First-principles data

Within PET-OMat-S (machine-learned potential), cesium germanium triiodide (CsGeI3) in #127 is found to have a volume of 43 Å³ per atom. In experiments on CsGeI3 (R3m), the volume is 42.79 Å³/atom (293 K, diffraction).
Within DFT (PBE), spinel cadmium aluminate is found to have a density of 5.025 g/cm³, a mean distance to the nearest neighbour of 1.986 Å, a lattice constant a of 8.476 Å and a mean distance from the Al site to its 6 nearest neighbours of 1.961 Å.
Ta2TiVO8 in #44 was studied in revTPSS (remark: doubtful: it includes the strain energy of another functional's geometry), where its formation energy equals -2.7 eV per atom.
InAl2P3 in #156 (with the lattice vectors of InAl2As3) was studied in GW (G0W0 from LDA), where its calculated smallest direct gap equals 1.715 eV.
Within DFT (LDA), MnCl2 in C2/m is found to have a volume of 21 Å³ per atom.
Within PBE+D3(BJ), CdInAlO4 in #74 (remark: doubtful: it includes the strain energy of another functional's geometry) is found to have a formation energy of -1.9 eV per atom.
Within DFT (PBEsol), GaAl2N3 in #156 ([11-20]–[1-100] shear strain: +4.5%) is found to have a mean distance to the nearest neighbour of 1.894 Å, a shortest distance from N to its first shell of neighbours of 1.887 Å and a longest distance from N to its first shell of neighbours of 1.955 Å.
Within DFT (PBEsol), CoV2RuO6 in R3 (+2% biaxial strain in the (0001) plane) is found to have a net magnetic moment of 0.3 μB per atom.
half-Heusler TiCoAs (at 2.5 GPa) was studied in DFT (PBE), where its calculated band gap equals 1.3 eV.
Within PBE+D3(BJ), Al4Te3 in #166 is found to have a density of states within about 0.2 eV of the Fermi level of 0.369 states/eV per atom.
Within DFT (PBE), LuScTa2O8 in #8 (-2% uniaxial strain parallel to [100]) is found to have a volume of 14 Å³ per atom.
hexagonal boron nitride (+0.8% uniaxial strain parallel to [11-20]) was studied in GLLB-SC, where its calculated band gap equals 6.3 eV. As measured, unstrained BN (hexagonal, P63/mmc) has a band gap of 6.4 eV (approximate).
ZrTi2CrC4 in #12 (under biaxial strain of -1% in the (001) plane) was studied in PET-OMat-S (machine-learned potential), where its energy relative to the unstrained cell equals 3.237 meV/atom and its mean in-plane stress, positive in tension equals -4.995 GPa.
B3 titanium mononitride was studied in DFT (PBEsol), where its calculated band gap equals 0.0 eV. Measurements on TiN (rock-salt (B1), Fm-3m) find a band gap of 0 eV (a metal, no gap).
In2PAs in #156 was studied in DFT (r2SCAN), where its mean electron effective mass equals 0.03 electron masses.
Within DFT (PBEsol), wurtzite indium(III) arsenide in #186 (under biaxial strain of -2% in the (0001) plane) is found to have an energy relative to the unstrained cell of 9.037 meV/atom and a mean in-plane stress, positive in tension of -2.504 GPa.